DFT results

Ga5AlN6 (space group Cm, No. 8), -1.2% [010] uniaxial strain / DFT-PBE / V/N: 11 Å³ per atom
KLiSnN2 (space group P-4m2), -1% biaxial strain in the (100) plane / DFT-r2SCAN / V/N: 17 Å³ per atom
CsPbI2Br perovskite (space group P4/mmm, No. 123) / revPBE+D3(BJ) / V/N: 47 Å³ per atom [lab value: CsPbI2Br (P21/m): volume 48.16 Å³/atom (295 K, diffraction)]
ordered Mg0.5Zn0.5O (space group R-3m, No. 166) / optB88-vdW / V/N: 10 Å³ per atom
HfTiN (space group Pmn21, No. 31), -1.6% [010] uniaxial strain / DFT-r2SCAN / V/N: 14 Å³ per atom
Hf8C5 (space group R-3m), -2% biaxial strain in the (0001) plane / DFT-r2SCAN / V/N: 15 Å³ per atom
rock-salt gallium monoarsenide (space group Fm-3m, No. 225) / DFT-PBE / V/N: 20 Å³ per atom [lab value: GaAs (F-43m): volume 22.59 Å³/atom (diffraction)]
barium cuprate (BaCuO2) (space group Cmcm, No. 63) / DFT (LDA) / V/N: 16 Å³ per atom
InGaSeTe (space group Ima2), -1.2% biaxial strain in the (001) plane / PET-OMat-S (machine-learned potential) / V/N: 29 Å³ per atom
PdAuSn8 (space group C222, No. 21), -1.6% [010] uniaxial strain / MACE-MPA-0 (machine-learned potential) / V/N: 25 Å³ per atom
ordered Hf0.5Ti0.5N (space group Cm, No. 8) / DFT-r2SCAN / V/N: 11 Å³ per atom
ScInN2 (space group R-3m) / PET-OMat-S (machine-learned potential) / V/N: 12 Å³ per atom
HfSi3C4 (space group P3m1) / DFT-PBEsol / V/N: 12 Å³ per atom
GaSn (space group Pm-3m, No. 221) / DFT-PBE / V/N: 24 Å³ per atom
Li2CuSb (space group F-43m, No. 216), +2% isotropic strain within the (001) plane / DFT-PBEsol / V/N: 16 Å³ per atom
NiSiAs (space group F-43m, No. 216) / DFT-r2SCAN / V/N: 15 Å³ per atom
Ge5Si11 (space group Pm) / DFT-r2SCAN / V/N: 21 Å³ per atom
ordered Cd0.5Hg0.5Se (space group P3m1, No. 156) / Stillinger-Weber (force field) / V/N: 28 Å³ per atom
PbSiGe2 (space group P-4m2), -1.2% uniaxial strain along [100] / PET-OMat-S (machine-learned potential) / V/N: 27 Å³ per atom
lithium metaniobate (LiNbO3) (space group Pm-3m, No. 221) / DFT-r2SCAN / V/N: 12 Å³ per atom [lab value: LiNbO3 (R3c): volume 10.63 Å³/atom (293 K, diffraction)]
Co3NiSn4 (space group R3, No. 146) / DFT-PBE / V/N: 16 Å³ per atom
tetragonal barium dioxide, +3% [110] uniaxial strain / DFT-PBEsol / V/N: 17 Å³ per atom [lab value: unstrained BaO2 (I4/mmm): volume 16.33 Å³/atom (diffraction)]
ordered W0.5Mo0.5O3 (space group P4/mmm, No. 123), P = 7.5 GPa / DFT-PBEsol / V/N: 13 Å³ per atom
SiGe (space group P63/mmc) / DFT-PBE / V/N: 18 Å³ per atom